Formula, Symmetry, Method, Formation energy [eV per atom], measured
cubic Co₇PN, F4̄3m, DFT (PBE), 0.00, -
monoclinic Sc₃V₂F₁₅, P2/m, r2SCAN+U, -3.83, -
monoclinic LiCd₂FeTe₄, Pm, r2SCAN+rVV10, -0.42, -
CuAsSe, Pnma, r2SCAN+rVV10, -0.16, -
Tl4Ba3V4O15, R-3m, r2SCAN+U, -2.43, -
Li6CuSi2, P3m1, DFT (PBE), -0.23, -
TlCdF3, R3m, r2SCAN meta-GGA, -2.25, -
AsCl9, C2/c, r2SCAN+D3, -0.42, -
monoclinic BeSbF₅, P2₁/c, r2SCAN+rVV10, -2.91, -
monoclinic K₂CuAuCl₆, C2/m, r2SCAN+rVV10, -1.32, -
Sr2Ta3O9, P4/mbm, r2SCAN meta-GGA, -3.24, -
Ba2CeUO6, C2/m, r2SCAN+U, -3.54, -
Hf3GeC2, P63/mmc, r2SCAN meta-GGA, -0.98, -
orthorhombic Fe₂MnSn, Cmcm, r2SCAN meta-GGA, 0.04, -
AlBC, P21/m, DFT (PBE), 0.18, -
monoclinic sodium trititanate, P2₁/m, r2SCAN meta-GGA, -3.02, "formation enthalpy -3482 kJ/mol (298 K, Kubaschewski's thermochemical tables)"
monoclinic Mg₂V₄H₁₃, P2/m, DFT (PBE), -0.14, -
trigonal Mn₂Fe, P3̄m1, r2SCAN meta-GGA, 0.07, -
trigonal KAlP₂S₆, P312, r2SCAN meta-GGA, -0.80, -
triclinic Li₂C₁₂IBr, P1, r2SCAN+rVV10, -0.36, -
rhombohedral sodium silanide, R3m, DFT (PBE), -0.01, -
monoclinic Cs₂TaNbO₆, C2/m, r2SCAN meta-GGA, -2.78, -
rhombohedral Bi₂SnTe₄, R3̄m, HSE06 hybrid DFT, -0.27, "formation enthalpy -170.5 kJ/mol (298 K, EMF)"
Nb5Ni4P4, I4/m, r2SCAN meta-GGA, -0.93, -
hexagonal LaIrSn, P6̄2m, r2SCAN meta-GGA, -0.88, -
tetragonal K₂TcOCl₄, P4/mmm, r2SCAN+rVV10, -1.81, -
olivine-type lithium zinc iodide, -, r2SCAN+rVV10, -1.07, -
tetragonal YTi₂Ga₄, I4/mmm, r2SCAN meta-GGA, -0.61, -
monoclinic La₂CrO₂I₄, C2/m, r2SCAN+U, -2.21, -
triclinic Rb₃As₇, P1, r2SCAN+rVV10, -0.41, -
SrAs3, C2/m, r2SCAN meta-GGA, -0.73, -
Fe7V3O16, Cm, r2SCAN+U, -1.89, -